Simulation summary

## hexagonal Be3Na2S4 (space group P-6m2)
PET-OMat-S (machine-learned potential) results
volume: 20.4 Å³ per atom

## tetragonal ordered W0.75Mo0.25O3 (space group I4mm), under 3 GPa
RPBE results
remark: doubtful: the gap is so narrow that the bands may be inverted
CBM effective mass: 0.23 m_e

## monoclinic Sn4Ge3Si5 (space group Cm), (010) plane strained biaxially by +2%, remaining dimensions unchanged
LDA results
density of states N(E) averaged over approximately EF ± 0.4 eV: 0.071 states/eV per atom
energy relative to the unstrained structure: 9.034 meV atom⁻¹
half-trace of the in-plane stress tensor (compression negative): 2.688 GPa

## trigonal Cd3BeSe2Te2 (space group P3m1)
SevenNet-0 (machine-learned potential) results
formation enthalpy: -0.44 eV/atom

## CdHgPCl (space group Pmm2), +1.2% biaxial strain in the (010) plane
PBE+D3(BJ) results
remark: doubtful
direction-averaged hole mass mh (harmonic mean): 0.485 m_e

## tetragonal Pb4MgSSe4 (space group I4mm)
LDA results
volume: 25.5 Å³ per atom

## orthorhombic FeSeS (space group Pmn21)
PBE results
theoretical smallest direct gap: 1.080 eV

## Sr4Fe4O11 (space group Cmmm), -1% uniaxial strain along [001]
PBEsol results
volume: 11.5 Å³ per atom
measured: unstrained Sr4Fe4O11 (Cmmm): volume 12.17 Å³/atom (diffraction)

## Ru2CoNi (space group P3m1)
BLYP results
net spin moment: 0.45 Bohr magnetons per atom

## triclinic SnGeS3Se (space group P1)
SevenNet-l3i5 (machine-learned potential) results
volume: 29.4 Å³ per atom

## Co2GeSi (space group P21), +4.5% uniaxial strain along [100]
PBE results
energy relative to the unstrained structure: 13.09 meV atom⁻¹
applied uniaxial stress (σ > 0 for tension): 7.479 GPa

## monoclinic InNa5Ge2 (space group P21/m), +1.6% [100] uniaxial strain, lateral dimensions fixed
PBEsol results
remark: doubtful: the average over energy may be far from the value at the Fermi level itself, and can even change the other way
density of states N(E) averaged over approximately EF ± 0.4 eV: 0.184 states/eV per atom

## beta-Cu2HgI4 (space group I-42m)
GFN1-xTB (tight binding) results
direction-averaged hole mass mh (harmonic mean): 1.362 m_e

## tetragonal manganese distannide (MnSn2) (space group I4/mcm), -1% axial strain in the [100] direction
PBE results
unit cell dimension c: 5.410 angstrom
crystallographic density Dx: 8.262 g cm⁻³
mean NN distance: 2.771 angstrom
smallest first-neighbour distance of tin: 2.804 angstrom
maximum first-shell bond length around tin: 3.500 angstrom
avg. transverse strain εT: 0.161 %
measured: unstrained MnSn2 (C16, I4/mcm): a = 6.659, c = 5.447 Å

## orthorhombic SnCa (space group Cmcm)
PBE+D3(BJ) results
remark: doubtful
average band velocity magnitude at EF: 4.193 10⁵ m/s

## h-boron nitride
rev-vdW-DF2 results
theoretical smallest direct gap: 3.517 eV
measured: BN (hexagonal (layered), P63/mmc): smallest direct gap 6.42 eV (film, 300 K, photocurrent excitation spectroscopy)

## wurtzite indium monophosphide (space group P63mc), +4.5% axial strain in the [0001] direction
GFN1-xTB (tight binding) results
frequency of the lowest Γ-point optical mode (negative values denote imaginary frequencies): 51.19 1/cm

## orthorhombic Ni4PdCoFe2 (space group Pmmm), -2.25% axial strain in the [010] direction
EAM (force field) results
volume: 11.7 Å³ per atom

## cubic SrSnO3 (space group Pm-3m), -1% uniaxial strain along [111]
PBE results
remark: doubtful
theoretical bandgap: 1.00 eV
measured: unstrained SrSnO3 (perovskite, Pnma): optical gap 4.06 eV

## tetragonal Ti2SrBaSe6 (space group P4/mmm), under 4 GPa
revPBE results
remark: doubtful
density of states N(E) averaged over approximately EF ± 0.2 eV: 0.307 states/eV per atom

## cubic Ca2KRbF6 (space group Fm-3m), +3% axial strain in the [001] direction
WC results
remark: doubtful
direction-averaged hole mass mh (harmonic mean): 3.663 m_e

## NaNO2 (space group Imm2), +1.6% uniaxial strain along [001]
BLYP+D3(BJ) results
volume: 13.0 Å³ per atom
measured: unstrained NaNO2 (Imm2): volume 13.83 Å³/atom (diffraction)

## cubic Hf4NiCo3 (space group Im-3m)
PBE results
crystallographic density Dx: 12.37 g cm⁻³
mean NN distance: 2.746 angstrom
a: 6.341 angstrom
average Hf-site bond length (8 nearest neighbors): 2.746 angstrom

## trigonal Nb2TaC3 (space group P-3m1), under biaxial strain of -1.6% in the (0001) plane
PBE results
volume: 11.0 Å³ per atom